DFT results

When unstrained MgSiO3 (enstatite, Pbca) is measured, the band gap is 8.8 eV (300 K, normal-incidence specular reflectance). Calculations on high-temperature clinoenstatite (MgSiO3) (C2/c) (+3% biaxial strain in the (001) plane) with PW91 yield a calculated band gap of 4.49 eV.

Calculations on Na4SeSO8 (F222) (-2.4% uniaxial strain along [100]) with r2SCAN yield a longest distance from Na to its first shell of neighbours of 2.570 Å and a mean transverse strain of 0.715 %.

Calculations on CaCdSn<sub>2</sub> (P4/mmm, No. 123) with revTPSS yield a volume of 24.8 Å³ per atom.

Calculations on Ge<sub>2</sub>Ni<sub>6</sub>P (P-62m, No. 189) (under biaxial strain of +2% in the (0001) plane, other dimensions fixed) with LDA yield a calculated band gap of 0.00 eV.

Measurements on unstrained Ag (P63/mmc) find a volume of 17.81 Å³/atom (diffraction). Calculations on 2H-Ag ((0001) biaxial strain, ε = +1.5%) with SCC-DFTB (tight binding) yield a volume of 19.5 Å³ per atom.

Calculations on WMoP2I2 (Pmc21) (-3% biaxial strain in the (010) plane) with rev-vdW-DF2 yield a density of states within about 0.4 eV of the Fermi level of 0.566 states/eV per atom, an energy relative to the unstrained cell of 20.43 meV/atom and a mean in-plane stress, positive in tension of -5.206 GPa.

Calculations on Cl<sub>3</sub>Cs<sub>2</sub>Na (P-3m1, No. 164) with RPBE+D3 yield a volume of 38.5 Å³ per atom.

With r2SCAN, we obtain for ordered NiGe<sub>0.5</sub>Si<sub>0.5</sub> (P2<sub>1</sub>, No. 4) ((001) biaxial strain, ε = +1%) a density of states within about 0.2 eV of the Fermi level of 0.333 states/eV per atom, an energy relative to the unstrained cell of 1.095 meV/atom and a mean in-plane stress, positive in tension of 1.428 GPa.

With r2SCAN, we obtain for anatase-type ZrO2 (I41/amd) (remark: doubtful: it includes the strain energy of another functional's geometry) an energy relative to the fluorite structure of -7.60 meV/atom.

With r2SCAN, we obtain for Cu<sub>3</sub>S<sub>2</sub>Se<sub>2</sub>V (Cmm2, No. 35) ((010) biaxial strain, ε = +1.2%) (remark: doubtful) a mean electron mass of 1.70 electron masses.

With PBE, we obtain for ordered Sc<sub>0.6</sub>In<sub>0.2</sub>Al<sub>0.2</sub>N (Cm, No. 8) ((100) biaxial strain, ε = +2.4%) a mean electron mass of 0.51 electron masses.

Calculations on CoIr<sub>2</sub>Si<sub>6</sub> (I4/mmm, No. 139) with PBEsol yield an energy of formation of -0.56 eV per atom.

Calculations on Sc2Ge2Te5 (P-3m1) with LDA (remark: without LO-TO splitting) yield a top optical phonon of 248 cm⁻¹.

With r2SCAN, we obtain for ordered Cd<sub>2</sub>P<sub>3</sub>I<sub>0.5</sub>Cl<sub>0.5</sub> (C2, No. 5) (under biaxial strain of +1.6% in the (010) plane, other dimensions fixed) a calculated band gap of 1.42 eV.

With HSEsol, we obtain for ordered SbTe<sub>0.5</sub>Se<sub>0.5</sub> (P3m1, No. 156) ((0001) biaxial strain, ε = -1%) (remark: doubtful: the step to a band edge, which was taken from another method's bands, may not hold here) a calculated band gap of 0.25 eV.

Calculations on an ultrathin sheet of NbS<sub>4</sub>V (+1% uniaxial strain along the shortest lattice vector) with WC yield a net moment of 0.25 μB per atom.

With HSE06, we obtain for AgAlPt2F12 (P-1) a calculated band gap of 2.84 eV.

With PBE+D3(BJ), we obtain for VSnS4 (P-3m1) (remark: doubtful) a density of states within about 0.2 eV of the Fermi level of 0.292 states/eV per atom and a spin polarisation near the Fermi level of 90.84 %.

With HSE06@PBE, we obtain for ordered Ba<sub>0.5</sub>Sr<sub>0.5</sub>ZrO<sub>3</sub> (Amm2, No. 38) ((001) biaxial strain, ε = +1%) a calculated smallest direct gap of 5.371 eV.

When CaSi (Cmcm) is measured, the formation enthalpy is -99.21 kJ/mol (powder, 298 K, Knudsen effusion mass spectrometry and microbalance). With rSCAN, we obtain for CrB-type CaSi (remark: doubtful: it includes the strain energy of another functional's geometry) an energy of formation of -0.60 eV per atom.

With PBE, we obtain for B<sub>2</sub>O<sub>6</sub>ScY (R-3, No. 148) ((0001) biaxial strain, ε = +2%) a lattice constant a of 4.991 Å, a lattice constant c of 15.71 Å, a density of 3.696 g/cm³, a mean distance to the nearest neighbour of 1.563 Å, a shortest distance from Sc to its first shell of neighbours of 2.153 Å and a longest distance from Sc to its first shell of neighbours of 2.153 Å.

With PW91, we obtain for AsHg<sub>3</sub>P (P-6m2, No. 187) a calculated band gap of 0.00 eV.

Calculations on C15 Au<sub>2</sub>Na (P = 2.5 GPa) with PBEsol yield a bulk modulus of 100 GPa.

With PBE, we obtain for ordered Si<sub>0.375</sub>Ge<sub>0.625</sub> (P-43m, No. 215) (under biaxial strain of +1% in the (001) plane, other dimensions fixed) a mean distance to the nearest neighbour of 2.458 Å, a shortest distance from Si to its first shell of neighbours of 2.453 Å and a longest distance from Si to its first shell of neighbours of 2.453 Å.

Calculations on N<sub>2</sub>SbTh<sub>2</sub> (I4/mmm, No. 139) (under biaxial strain of -3% in the (001) plane, other dimensions fixed) with CHGNet 0.3.0 (machine-learned potential) yield an energy relative to the unstrained cell of 22.13 meV/atom and a mean in-plane stress, positive in tension of -5.527 GPa.

With LDA, we obtain for Al<sub>5</sub>GaP<sub>6</sub> (Cm, No. 8) (-2.4% uniaxial strain parallel to [010]) a mean electron mass of 0.33 electron masses.

With GFN1-xTB (tight binding), we obtain for ordered Sn<sub>0.1</sub>Si<sub>0.9</sub> (I-4m2, No. 119) (+0.5% uniaxial strain parallel to [001]) a volume of 22.9 Å³ per atom.

Calculations on o-HfO<sub>2</sub> (Pca2<sub>1</sub>, No. 29) with rev-vdW-DF2 yield a mean electron mass of 1.79 electron masses.

Calculations on IrNiSi2 (Pmm2) with PBE yield a density of states within about 0.4 eV of the Fermi level of 0.313 states/eV per atom.

Measurements on unstrained LiNbO3 (R-3) find a volume of 11.26 Å³/atom (diffraction). With r²SCAN+D3(BJ), we obtain for ilmenite-type LiNbO<sub>3</sub> (R-3, No. 148) ((0001) biaxial strain, ε = -2.4%) a volume of 10.5 Å³ per atom.

With LDA, we obtain for an ultrathin sheet of ordered PbS<sub>0.5</sub>Se<sub>0.5</sub> an electron affinity of 3.30 eV.

With MACE-MPA-0 (machine-learned potential), we obtain for CrZrHfN3 (I4mm) an elastic constant C44 of 72.15 GPa, a Poisson's ratio (Hill average) of 0.316, a longitudinal speed of sound in a polycrystal of 6.441 km/s, a transverse speed of sound in a polycrystal of 3.342 km/s and an elastic Debye temperature of 499.1 K.